At the GGA-PBEsol level, Ge₄SiC [P3m1, trigonal] (biaxially strained by -1% in the (0001) plane) shows a theoretical band gap of 0.0 eV.

At the r2SCAN meta-GGA level, V₅Ge₃ [P6₃/mcm, hexagonal] (biaxially strained by +3% in the (0001) plane) (remark: doubtful) shows a lattice constant a of 7.481 Å, a lattice constant c of 4.919 Å, a density of 6.584 g/cm³, a mean distance to the nearest neighbour of 2.524 Å, a shortest distance from Ge to its first shell of neighbours of 2.545 Å and a longest distance from Ge to its first shell of neighbours of 2.991 Å. In experiments on unstrained V5Ge3 (D8_8 type, P63/mcm), a = 7.262, c = 4.953 Å (hot-pressed specimen with 38 at-% Ge, X-ray diffraction).

At the r2SCAN+D3(BJ) level, C₄H₆N₆O₃ [C2/c, monoclinic] (remark: doubtful) shows a hole mass (harmonic mean over directions) of 4.965 m_e.

According to GGA-PBEsol, β-Li₃TaO₄ [C2/c, monoclinic] (under uniaxial strain of +2% in the [001] direction) has a theoretical smallest direct gap of 4.547 eV. In the lab, unstrained Li3TaO4 (C2/c) shows a smallest direct gap of 4.85 eV (diffuse reflectance).

According to DFT-LDA, CaYPTe [R3m, rhombohedral] has a lowest optical phonon at the zone centre (negative if imaginary) of 118.2 cm⁻¹.

At the RPA@PBEsol level, Ni₆ZnIn [P6̄m2, hexagonal] (remark: doubtful: it includes the strain energy of another functional's geometry) shows a formation energy of -0.1 eV/atom.

According to r2SCAN meta-GGA, CrPb₂ [P6₂22, hexagonal] has a density of 9.929 g/cm³, a mean distance to the nearest neighbour of 3.215 Å, a lattice constant a of 5.629 Å, a lattice constant c of 8.527 Å and a mean distance from the Pb site to its 10 nearest neighbours of 3.262 Å.

At the PET-MAD-S 1.6 (machine-learned potential) level, VMoSi₃C₅ [P3m1, trigonal] (remark: without LO-TO splitting) shows a highest zone-center phonon frequency of 842 cm-1.

At the BEEF-vdW level, Y₂FeO₄ [I4/mmm, tetragonal] shows a net magnetic moment of 0.4 μB/atom.

At the PET-OMAD-S (machine-learned potential) level, Pd₅Hg [P4/mmm, tetragonal] shows a formation energy of -0.1 eV/atom.

According to GGA-PBEsol, ordered W₀.₅Mo₀.₅Ru [P4/mmm, tetragonal] has a density of states within about 0.2 eV of the Fermi level of 0.992 states/eV per atom, a mean Fermi velocity of 5.336 10⁵ m/s, a shear modulus (Hill average) of 137.5 GPa, a Young's modulus (Hill average) of 360.6 GPa, an elastic constant C11 of 566.9 GPa and an elastic constant C12 of 139.7 GPa.

According to HSE06 hybrid DFT, Cs₃NbO₄ [Imm2, orthorhombic] (biaxially strained by +1.5% in the (001) plane) has a longest distance from Cs to its first shell of neighbours of 3.186 Å and a strain normal to the (001) plane of -0.958 %.